Calculated properties

Calculations on MoS2 in R-3m, rhombohedral with GGA-PBE (remark: doubtful: it includes the strain energy of another functional's geometry) yield a relative energy vs. the R3m polymorph of 276.7 meV/atom.
Calculations on Sr2MgWO6 in I4/m, tetragonal (+2% biaxial strain in the (001) plane, other dimensions held) with PET-OMat-S (machine-learned potential) yield an E_strain of 8.634 meV/atom and an avg. in-plane stress (+ = tension) of 5.064 GPa.
With PET-OMat-S (machine-learned potential), we obtain for CaCuGaP2 in I-4m2 an enthalpy of formation of -0.50 eV/atom.
Calculations on a free-standing 2D crystal of HfSe2 (+4% biaxial strain in its plane) with GGA-PBEsol yield an ionisation energy of 5.83 eV.
Calculations on zinc-blende ZnS in F-43m (-1.2% biaxial strain in the (001) plane) with DFT-LDA yield a lowest zone-center optical phonon frequency (negative if imaginary) of 299.0 cm⁻¹.
With HSE, we obtain for ScGe2SbSe5 in P3m1, trigonal a theoretical E_g of 0.95 eV.
With r²SCAN, we obtain for Sr2SO in P4/mmm, tetragonal a crystal density of 4.017 g/cm^3, an average nearest-neighbor distance ⟨d_NN⟩ of 2.846 angstrom, an a-axis lattice constant of 4.025 angstrom, a unit-cell parameter c of 5.697 angstrom and a mean bond length between the Sr site and its 6 nearest neighbours of 2.847 angstrom.
With GGA-PBEsol, we obtain for CdCoO2 in R-3m, rhombohedral (+1.2% biaxial strain in the (0001) plane) an average volume per atom of 11.0 Å³ per atom.
With GGA-PBE, we obtain for ScInGa2O6 in R3, rhombohedral a K_0 of 176 GPa.
Calculations on Ta8Nb2B5 in C2/m, monoclinic with GGA-PBE yield a mean density of states in a window of roughly ±0.4 eV centred on E_F of 0.610 states/eV per atom.
Calculations on InAl2Bi3 in P3m1, trigonal with HSE yield a theoretical E_g of 0.00 eV.
Calculations on Mg10AlAs in Amm2, orthorhombic (-2.4% uniaxial strain along [010]) with GGA-PBEsol yield a mean density of states in a window of roughly ±0.4 eV centred on E_F of 0.403 states/eV per atom, an E_strain of 2.660 meV/atom and a uniaxial stress (tension positive) of -1.667 GPa.
In the lab, SiO2 (P3221) shows a volume of 12.56 Å³/atom (diffraction). Calculations on SiO2 in I4_1/amd, tetragonal with GGA-PBEsol yield an average volume per atom of 8.6 Å³ per atom.
With SevenNet-l3i5 (machine-learned potential), we obtain for BaCaZr2O6 in Amm2 a lowest zone-center optical phonon frequency (negative if imaginary) of -93.75 cm⁻¹.
With PET-OMat-S+D3(BJ) (machine-learned potential), we obtain for Sn5ZnO6 in Pmm2 (+2% uniaxial strain along [010]) an average volume per atom of 17.2 Å³ per atom.
In experiments on Ni (Fm-3m), the volume is 10.94 Å³/atom (293 K, diffraction). With TPSS, we obtain for Ni an average volume per atom of 10.5 Å³ per atom.